r²SCAN run on Na2GeTeO6 (space group P21/c, No. 14) finished: mean atomic volume = 10 Å³ per atom [measured: Na2GeTeO6 (P-31c): volume = 11.96 Å³/atom (diffraction)]
r²SCAN run on TaNi2Zn (space group Fm-3m, No. 225) finished: modulus of rigidity = 57.5 GPa, modulus of elasticity in tension = 158 GPa
r2SCANh run on K2IrInH6 (space group Fm-3m, No. 225) finished: computed band gap = 1.6 eV
r2SCAN+rVV10 run on PaUO4Cl2 (space group Cm) finished: theoretical density = 6.49 g/cm^3, energy above the convex hull of competing phases = 1 meV per atom, E_coh per atom = 6.61 eV/atom